r2SCAN meta-GGA gives WC-type niobium(III) nitride (P-6m2) a volume of 10.9 Å³/atom. When it is measured, the volume is 10.44 Å³/atom (diffraction).
SOGGA gives MgHg<sub>3</sub>SeTe<sub>3</sub> (R3m) (under biaxial strain of -1.6% in the (0001) plane) a volume of 31.9 Å³/atom.